First-principles data

Within HSE06@PBE, the neutral O vacancy (site 1 of 6) in ordered Hf₀.₇₅Zr₀.₂₅O₂ (space group Amm2) (supercell of 24 atoms) is found to have a theoretical largest energy gap near the Fermi level of 3.540 eV and a theoretical energy of the lowest unoccupied state relative to the highest occupied state of 2.244 eV.
rock-salt BP was studied in DFT (LDA), where its electronic density of states near the Fermi level (within about 0.4 eV) equals 0.356 states/eV per atom.
Within DFT-PBEsol, Si replacing Al (site 1 of 4) in CuAl₇ (space group C2/m) (sublattice concentration 1/21) is found to have a substitutional energy of 0.22 eV.
A neutral Li vacancy in LiTi2O4 (space group I41/amd) (28-atom cell, from the pure elements) was studied in DFT-PBEsol, where its defect formation enthalpy ΔHf equals 2.39 eV.
Within DFT-PBEsol, CaCdPb (space group P6̄2m) is found to have a unit-cell edge length a of 7.689 Å, a cell length c of 4.741 Å, a density of 7.382 g/cm^3, a mean distance to the closest neighbouring atom of 3.073 Å and a minimum atomic pair distance r_min of 2.948 Å.
Within HSE06@PBE, the (11-20) surface of MgZnO2 (space group P3m1) (9.9 Å film) is found to have a CBM depth below vacuum of 3.48 eV.
Within DFT-PBEsol, the (100) face of tetragonal WO₃ (space group P4/ncc) (slab thickness = 13.1 Å) is found to have a surface energy γ of 0.92 J/m².
Within PBE+D3, a neutral Cu interstitial in ordered GaTe₀.₅Se₀.₅ (space group P3̄m1) (32-atom supercell, elemental reference states) (remark: doubtful: it includes the strain energy of another functional's geometry) is found to have a defect formation enthalpy ΔHf of 1.36 eV.
The (100) face of BaCdPF (space group P4/nmm) (slab thickness = 6.6 Å) was studied in DFT-PBE, where its CBM depth below vacuum equals 2.87 eV.
Within DFT (LDA), a two-dimensional crystal of alpha-Bi₂Se₃ (1 layer thick) is found to have a cleavage energy Ecl of 0.33 J/m².
Within HSEsol, the (010) face of InSc₂BN₄ (space group Cm) (slab thickness = 8.6 Å) (remark: doubtful: the cells may differ in a second way, such as a distortion that only some of them made, so their differences needn't come from the stated change) is found to have a CBM depth below vacuum of 2.27 eV.
The (100) surface of ZrCuSi2 (space group P4/nmm) (7.4 Å film) was studied in RPBE (remark: doubtful: it includes the strain energy of another functional's geometry), where its surface energy γ equals 1.76 J/m².
Within AM05, the (110) face of alpha-MoSi₂ (space group I4/mmm) (slab thickness = 9.1 Å) is found to have an electronic density of states near the Fermi level (within about 0.2 eV) of 0.556 states/eV per atom.
Within HSE06@PBE, the (112̄0) face of ordered Mg₀.₂₅Zn₀.₇₅O (space group P3m1) (slab thickness = 4.8 Å) is found to have an ionization potential of 7.22 eV.
A two-dimensional crystal of CaHBr (space group P4/nmm) (number of layers: 2) was studied in DFT-PBE, where its CBM depth below vacuum equals 2.80 eV.
The neutral Si vacancy in LuScSi₂O₇ (space group C2) (supercell of 33 atoms) was studied in DFT-r2SCAN, where its total spin moment per cell equals 4 Bohr magnetons and its largest single-site spin moment (m_max) equals 0.930 Bohr magnetons.
Within HSEsol, ScGeBiTe₄ (space group R3m) is found to have a theoretical VBM–CBM gap of 1.07 eV.
Experimentally, bulk MoAs2 (C2/m) has a band gap of 0 eV (a metal, no gap). The (100) face of MoAs₂ (space group C2/m) (slab thickness = 4.0 Å) was studied in DFT-r2SCAN, where its theoretical VBM–CBM gap equals 0.00 eV.
Co₂AgCu₂ (space group C2/m) was studied in DFT-PBEsol, where its theoretical VBM–CBM gap equals 0.00 eV.
Experimentally, Ni (Fm-3m) has an ordered moment of 0.6 μB (fcc, for Ni, 0 K, neutron diffraction) and a plasma energy of 4.9 eV. Experimentally, Ni (Fm-3m) has a product of resistivity and mean free path of 18.3 10⁻¹⁶ Ω m² (film, 295 K, by Fuchs' model, Fuchs-Sondheimer fit of resistivity against thickness). face-centered cubic Ni was studied in DFT-PBEsol, where its electronic density of states near the Fermi level (within about 0.4 eV) equals 1.535 states/eV per atom, its spin polarisation near the Fermi level equals -64.80 %, its largest single-site spin moment (m_max) equals 0.608 Bohr magnetons, its orientationally averaged unscreened plasma frequency equals 7.197 eV and its ρ × λ (directional average) equals 3.910 10⁻¹⁶ Ω m².
Y replacing Zr in ZrPtS₂Se₂ (space group P3m1) (sublattice concentration 1/4) was studied in rev-vdW-DF2, where its unit-cell edge length a equals 3.718 Å, its cell length c equals 10.81 Å, its ⟨dNN⟩ (dopant site, 6-fold coordination) equals 2.731 Å and its atomic volume change ΔΩ/Ω0 equals -0.890 %.
The (001) face of pyrite-type OsSe₂ (slab thickness = 11.9 Å) was studied in PET-OMAD-S (machine-learned potential), where its surface energy γ equals 1.23 J/m².
In the lab, TiO2 (P42/mnm) shows a volume of 10.39 Å³/atom (diffraction). TiO2 (space group P6222) was studied in DFT-PBEsol, where its average volume per atom equals 19.8 Å³/atom.
Measurements on Si0.5Ge0.5 (alloy, amorphous) find an optical gap of 1.43 eV (film, hydrogenated a-Si,Ge:H, about 50 at.% Ge, magnetron sputtered, Tauc plot). The (110) face of zinc-blende Si₀.₅Ge₀.₅ (space group F4̄3m) (d_slab = 7.9 Å, hydrogen termination) was studied in DFT-HSE06, where its theoretical VBM–CBM gap equals 1.92 eV.
Experiment gives TlI (Cmcm) a band gap of 2.79 eV. Within DFT (LDA), CsCl-type TlI (space group Pm3̄m) is found to have a theoretical VBM–CBM gap of 1.55 eV.
V substituting for Ti in TiAu4 (space group I4/m) (16.7% V) was studied in DFT-PBEsol, where its electronic density of states near the Fermi level (within about 0.4 eV) equals 0.545 states/eV per atom, its spin polarisation near the Fermi level equals 21.85 %, its total spin moment per cell equals 2.203 Bohr magnetons and its largest single-site spin moment (m_max) equals 1.965 Bohr magnetons.
Y₃ScCu₄ (space group Im3̄m) was studied in DFT-r2SCAN, where its average volume per atom equals 19.8 Å³/atom.
The (11-20) surface of In2GaSb3 (space group P3m1) (6.8 Å film) was studied in DFT-PBEsol, where its mean distance to the closest neighbouring atom equals 2.738 Å, its distance between the top and bottom atomic planes of the slab equals 5.208 Å and its minimum atomic pair distance r_min equals 2.631 Å.
Ta3Nb2C5 (space group R-3m) was studied in DFT-PBEsol, where its electronic density of states near the Fermi level (within about 0.4 eV) equals 0.333 states/eV per atom.
Ga replacing Zn in HgI2-type ZnCl₂ (sublattice concentration 1/8) was studied in PBE+D3(BJ), where its substitutional energy equals 1.44 eV.
Within DFT-PBEsol, Sc replacing Ge (6-fold site) in spinel Ge₃N₄ (sublattice concentration 1/12) is found to have a substitutional energy of -1.16 eV.
Within DFT-PBE, ordered Hf₀.₂₅Zr₀.₂₅Ti₀.₅O₂ (space group I4̄) is found to have a density of 6.264 g/cm^3, a mean distance to the closest neighbouring atom of 1.907 Å, a unit-cell edge length a of 4.984 Å, a cell length c of 10.53 Å, a mean nearest-neighbour (NN) distance of hafnium for a coordination number of 4 of 2.139 Å and a mean nearest-neighbour (NN) distance of titanium for a coordination number of 4 of 1.859 Å.